When Cs2NaYBr6 (Fm-3m) is measured, the volume is 36.12 Å³/atom (diffraction).
Q: What does DFT-LDA give for double perovskite Cs<sub>2</sub>NaYBr<sub>6</sub>?
A: The volume is 33.1 Å³ per atom.